DFT-PBEsol gives ScIn2AlN4 (space group P3m1) a cell volume per atom of 13.9 Å³ per atom.
PET-OMAD-S (machine-learned potential) gives tetragonal PtS ([110]–[001] shear strain: +5.4%) a softest optical mode frequency at q = 0 (negative if unstable) of 104.8 cm-1.
DFT-PBEsol predicts that Mg2Cd3Co3O8 (space group Pm) (remark: not the ground state) has a calculated E_gap of 0.00 eV.
SevenNet-l3i5 (machine-learned potential) gives Mg3CdZn2O6 (space group P3m1) a bulk elastic modulus of 113 GPa.
PBE+U gives Cs2Ni4O7 (space group P-31m) a cell volume per atom of 13.6 Å³ per atom.
hybrid DFT (HSE06) gives a nanosheet of Mn2AsPS6 a magnetic moment of 0.80 μ_B/atom.
DFT-PBE gives siderite (FeCO3) (space group R-3c) a mass density of 3.876 g/cm^3, an avg. NN distance rNN of 1.469 Å, an a-axis length of 4.740 Å, a lattice constant c of 15.30 Å and a ⟨dNN⟩ (Fe site, 6-fold coordination) of 2.157 Å. Experiment gives FeCO3 (R-3c) a density of 3.96 g/cm³ (calcite type) and a = 4.689, c = 15.373 Å (siderite, calcite type).
DFT-PBE gives MgFeO2 (space group P4/mmm) a formation energy from the elements of -1.57 eV per atom.
DFT-PBEsol gives Al2AsSb (space group P3m1) ((0001) biaxial strain, ε = -1%) (remark: without LO-TO splitting) a highest optical phonon frequency at Γ of 372 cm-1.
DFT-PBE predicts that a sheet of Sb2Se2Te (+1.5% biaxial strain in its plane) (remark: doubtful) has an EA of 4.56 eV.
GFN1-xTB (tight binding) predicts that WMoS4 (space group P-6m2) ([1-100]–[0001] shear strain: +1.8%) (remark: doubtful: it relaxed to a cell whose proportions differ from the given one's by over 8%) has a mh* (harmonic average over directions) of 0.725 m_e, a strain-induced change in total energy of 0.165 meV/atom and a shear stress of 0.163 GPa.
vdW-DF-cx gives RhSi (space group P21/c) (-1% biaxial strain in the (100) plane) (remark: doubtful) a density of electronic states g(E) within roughly 0.2 eV on either side of the Fermi level of 0.081 states/eV per atom.
DFT-PBE predicts that HfMoCSi (space group R3m) (remark: doubtful: it includes the strain energy of another functional's geometry) has a formation energy from the elements of -0.44 eV per atom.
PBE+D3(BJ) predicts that InSbSe2Te (space group R3m) has a formation energy from the elements of -0.29 eV per atom.
MACE-MPA-0 (machine-learned potential) predicts that HoCoCd2Ga3 (space group P-4m2) ((001) biaxial strain, ε = +3%) has a cell volume per atom of 20.1 Å³ per atom.
DFT-PBE gives La2CoTiO6 (space group P4/mmm) (remark: doubtful: it includes the strain energy of another functional's geometry) a formation energy from the elements of -2.86 eV per atom.
DFT-PBEsol predicts that AuLiSe (space group P4/mmm) has a softest optical mode frequency at q = 0 (negative if unstable) of -85.65 cm-1.
DFT-PBEsol predicts that Ba2AlTaO6 (space group P4/mmm) (remark: without LO-TO splitting) has a highest optical phonon frequency at Γ of 697 cm-1.
Stillinger-Weber (force field) gives Cd6S5Te (space group P3m1) (remark: without LO-TO splitting) a highest optical phonon frequency at Γ of 374 cm-1.
PET-OMAD-S (machine-learned potential) gives Zr5C2N3 (space group R-3m) ((0001) biaxial strain, ε = -3%) a strain-induced change in total energy of 29.92 meV/atom and a direction-averaged in-plane stress σip (positive for tension) of -13.55 GPa.
DFT-PBEsol gives Pd3PtGe2Sn2 (space group Pm) a cell volume per atom of 17.5 Å³ per atom.
PET-OMAD-S (machine-learned potential) predicts that GeSiSb2 (space group R3m) (remark: doubtful: it includes the strain energy of another functional's geometry) has a formation energy from the elements of 0.26 eV per atom.
rigid-ion Morse (force field) predicts that Ba3ZrSn2O9 (space group Cmmm) ((001) plane strained biaxially by -2.25%, remaining dimensions unchanged) has a strain-induced change in total energy of 19.28 meV/atom and a direction-averaged in-plane stress σip (positive for tension) of -10.25 GPa.
AM05 predicts that LiZn (space group R-3m) has a cell volume per atom of 13.7 Å³ per atom. Measurements on LiZn (Fd-3m) find a volume of 15.14 Å³/atom (diffraction).
DFT-PBE predicts that FeSi2 (space group Fmmm) has a density of electronic states g(E) within roughly 0.4 eV on either side of the Fermi level of 0.378 states/eV per atom and a highest spin magnetic moment among all atomic sites of 1.159 μ_B.
SCAN predicts that BaFe2HfO6 (space group P4/mmm) (remark: doubtful) has a highest spin magnetic moment among all atomic sites of 3.491 μ_B.
Tersoff (force field) gives zinc-blende SiC ((111) plane strained biaxially by +2%, remaining dimensions unchanged) a strain-induced change in total energy of 15.02 meV/atom and a direction-averaged in-plane stress σip (positive for tension) of 11.13 GPa.
DFT (LDA) gives W3MoTe8 (space group Pm) (-3% axial strain in the [100] direction) a calculated E_gap of 0.00 eV.
DFT (r2SCAN) gives HfTa2 (space group Fd-3m) (constrained to the HfV2 lattice) a DOS(EF) of 1.545 states/eV per atom.
DFT (r2SCAN) predicts that Sc2GeHfO7 (space group Cm) ((001) plane strained biaxially by +2%, remaining dimensions unchanged) (remark: doubtful) has a mh* (harmonic average over directions) of 3.171 m_e.
DFT-PBEsol predicts that MnFe2Ni9 (space group Cmmm) ((100) biaxial strain, ε = -1.5%) has a cell volume per atom of 10.5 Å³ per atom.
PBE+U gives Na2Fe2F7 (space group Imm2) an a-axis length of 7.334 Å, a lattice parameter b of 10.67 Å and a lattice constant c of 7.668 Å.